Simulation summary

When trigonal ordered Rb0.5K0.5CdAs (P-3m1, no. 164) is calculated with CAM-B3LYP, the theoretical band gap is 2.73 eV.
We ran DFT-HSE06 on orthorhombic Sn2CdPbSe4 (Pmmm, no. 47) and found that its theoretical band gap is 0.00 eV.
When trigonal Ga2Au2ScY (P-3m1, no. 164) is calculated with DFT-HSE06, the theoretical band gap is 0.00 eV.
When the (100) surface of CdHg2Zn2Te5 (I-4m2) (4.5 Å film) is calculated with vdW-DF3-opt2, the theoretical band gap is 1.41 eV.
We ran DFT-PBEsol on a (100) slab of Al3MoTi2 (~8 Å thick, indexed on the ordered crystal's axes, outermost Al replaced by Ge) and found that its theoretical band gap is 0.00 eV.
We ran DFT-HSE06 on Co4PtNi (P6/mmm) and found that its theoretical band gap is 0.00 eV.
We ran TM on the (100) facet of tetragonal IrMgGe (P4/nmm, no. 129) (6.1 Å thick) and found that its theoretical band gap is 0.00 eV.
We ran DFT-PBEsol on the (110) facet of tetragonal CoRh (I41/amd, no. 141) (6.4 Å thick) and found that its theoretical band gap is 0.00 eV.
When hexagonal Mo3CsTe3 (P63/m, no. 176) is calculated with HSE12s+SOC, the theoretical band gap is 0.00 eV.
We ran r²SCAN0 on tetragonal In2Zn5Se8 (I-4m2, no. 119) and found that its theoretical band gap is 2.86 eV.
We ran DFT-HSE06 on rhombohedral AuLaS2 (R-3m, no. 166) and found that its theoretical band gap is 3.21 eV.
When a sheet of InGa5Te3Se3 (Cm) (1 layer) is calculated with r²SCAN+D3(BJ), the theoretical band gap is 1.96 eV.
When the (110) facet of monoclinic Sn6AuNi (C2/m, no. 12) (9.9 Å thick) is calculated with DFT (LDA), the theoretical band gap is 0.00 eV.
We ran DFT-HSE06 on the (010) facet of monoclinic Sn4Al2Sr3 (C2/m, no. 12) (6.8 Å thick) and found that its theoretical band gap is 0.00 eV.
We ran HSEsol on the (10-10) facet of trigonal HfGa2CdO6 (P-3m1, no. 164) (11.9 Å thick) and found that its theoretical band gap is 2.69 eV.
When Zn3CdSSeTe2 (Amm2) is calculated with DFT-HSE06, the theoretical band gap is 1.76 eV.
We ran DFT-PBEsol on rhombohedral GaLuO3 (R-3c, no. 167) and found that its theoretical band gap is 3.79 eV.
We ran DFT-HSE06 on the (100) facet of tetragonal Cu5Pd2Rh (I4/mmm, no. 139) (5.7 Å thick) and found that its theoretical band gap is 0.00 eV.
When arsenopyrite-type rhodium diphosphide is calculated with HISS, the theoretical band gap is 0.97 eV. When it is measured, the optical gap is 1.0 eV (300 K, direct, approximate).
We ran DFT-HSE06 on the (001) facet of orthorhombic Ca2PN3 (Cmce, no. 64) (16.8 Å thick) and found that its theoretical band gap is 3.49 eV.
We ran DFT-HSE06 on the (110) surface of Sr2Ca2In2N (I41/amd) (5.5 Å film) and found that its theoretical band gap is 0.00 eV.
When the (001) facet of cubic caesium borohydride (F-43m, no. 216) (14.4 Å thick) is calculated with HISS, the theoretical band gap is 7.25 eV.
When the (100) facet of orthorhombic Sc3Se2S (Immm, no. 71) (5.6 Å thick) is calculated with DFT-r2SCAN, the theoretical band gap is 0.00 eV.
When the (100) facet of tetragonal InZn2La2 (P4/mbm, no. 127) (10.8 Å thick) is calculated with AM05, the theoretical band gap is 0.00 eV.
We ran HSE12s on trigonal ZrTaCSn (P-3m1, no. 164) and found that its theoretical band gap is 0.00 eV.
We ran DFT (LDA) on a two-dimensional (2D) nanosheet of monoclinic PbMgBr4 (P2/m, no. 10) (2-layer slab) and found that its theoretical band gap is 2.77 eV.
When the (010) surface of LuSeO3Cl (Pnma) (6.8 Å film) is calculated with DFT-PBEsol, the theoretical band gap is 4.43 eV.
When monoclinic Sn4SbAs3S2Te8 (Cm, no. 8) is calculated with GW (G0W0@PBE), the theoretical band gap is 0.21 eV.
We ran HSE06+D3(BJ) on a two-dimensional (2D) nanosheet of hexagonal tantalum ditelluride (P-6m2, no. 187) (1L) and found that its theoretical band gap is 0.00 eV. When bulk TaTe2 (C2/m) is measured, the band gap is 0 eV (metallic, no gap).
When the (001) facet of orthorhombic Y2Ge3 (Immm, no. 71) (12.5 Å thick) is calculated with DFT-PBEsol, the theoretical band gap is 0.00 eV.
We ran v2-sregTM on the (110) facet of tetragonal Ir2ZrCa (P4/mmm, no. 123) (4.5 Å thick) and found that its theoretical band gap is 0.00 eV.
When a (110) film of Pd2AuZn (about 9 Å thick, with Ag for the outermost Au) is calculated with DFT-HSE06, the theoretical band gap is 0.00 eV.